Computed values

rhombohedral PbMg (R-3m, no. 166) / GGA-PBE (remark: doubtful) / mean Fermi velocity: 12.02 10⁵ m/s
trigonal ordered In₀.₅Ga₀.₅P (P3m1, no. 156), P3m1 site ordering, fraction of unlike pairs = 50% / PET-MAD-S 1.6 (machine-learned potential) / volume: 22.9 Å³ per atom
rock-salt tin monosulfide / LDA / longitudinal speed of sound in a polycrystal: 4.472 km/s / transverse speed of sound in a polycrystal: 2.461 km/s / elastic Debye temperature: 287.3 K [expt.: SnS (Pnma): longitudinal speed of sound = 3715 m/s (ultrasonic pulse echo), transverse speed of sound = 1701 m/s (ultrasonic pulse echo); SnS (phase not stated): Debye temperature = 270 K (80 K)]
ZrMo2N3 (P6322), -1.2% biaxial strain in the (11-20) plane / GGA-PBE / density of states within about 0.4 eV of the Fermi level: 0.402 states/eV per atom
monoclinic ordered Al₀.₅Ga₁.₅O₃ (Cm, no. 8), (010) biaxial strain, ε = +2% / GFN1-xTB (tight binding) / energy relative to the unstrained cell: 6.580 meV/atom / mean in-plane stress, positive in tension: 4.623 GPa
monoclinic Pt₂Ni₂GeSi₃ (Pm, no. 6) / RPBE / volume: 14.6 Å³ per atom
rhombohedral Sn₆Cu₅Co (R-3, no. 148), (0001) biaxial strain, ε = +1.5% / GGA-PBE / lattice constant a: 7.230 Å / lattice constant c: 15.25 Å / density: 7.860 g/cm³ / mean distance to the nearest neighbour: 2.572 Å / shortest distance from Cu to its first shell of neighbours: 2.503 Å / longest distance from Cu to its first shell of neighbours: 2.787 Å
WZ aluminum arsenide / GGA-PBE / volume: 23.5 Å³ per atom [expt.: AlAs (F-43m): volume = 22.67 Å³/atom (diffraction)]
RbAgO (I4/mmm) / HSE / theoretical band gap: 2.76 eV
orthorhombic ordered TiGe₀.₅Si₁.₅ (C222, no. 21), +0.75% axial strain in the [001] direction / GGA-PBE / volume: 14.7 Å³ per atom
skutterudite rhodium triantimonide / SevenNet-0 (machine-learned potential) / longitudinal speed of sound in a polycrystal: 3.912 km/s / transverse speed of sound in a polycrystal: 1.661 km/s / elastic Debye temperature: 189.3 K
orthorhombic ordered Ta₀.₂₅Nb₀.₇₅Bi (Pmm2, no. 25) / GGA-PBE / volume: 23.8 Å³ per atom